DFT results

[MACE-MPA-0 (machine-learned potential)] ilmenite nickel titanate, -1% uniaxial strain along [0001]: atomic volume = 10 Å³ per atom; vs lab value: unstrained NiTiO3 (R-3): volume = 10.11 Å³/atom (diffraction)
[PBEsol] Pd4TiV (space group No. 12): atomic volume = 14 Å³ per atom
[PBEsol] cesium hexafluororhenate(IV) (space group No. 164), -1.5% biaxial strain in the (0001) plane: atomic volume = 18 Å³ per atom
[PBEsol] V2TiZr2N5 (space group R3m), +1.5% uniaxial strain along [0001]: atomic volume = 10 Å³ per atom